{"compound": "In4GaN5", "space_group": "I-4", "system": "+2.4% biaxial strain in the (001) plane, other dimensions held", "experimental value": "Ga0.2In0.8N (alloy, P63mc): band gap 0.98 eV (film, 10 K, photoluminescence)", "method": "HSE06", "computed minimum direct band gap [eV]": 0.633, "strain energy per atom [meV atom⁻¹]": 16.45, "mean biaxial stress (tension positive) [GPa]": 7.341}
{"compound": "AgPd2Cr", "space_group": "P4/mmm", "system": "under 4 GPa pressure", "method": "PBEsol+DMFT", "highest long-lived on-site d-electron moment in the paramagnetic (PM) phase [Bohr magnetons]": 4.247, "maximum instantaneous local moment of a d shell [Bohr magnetons]": 4.348}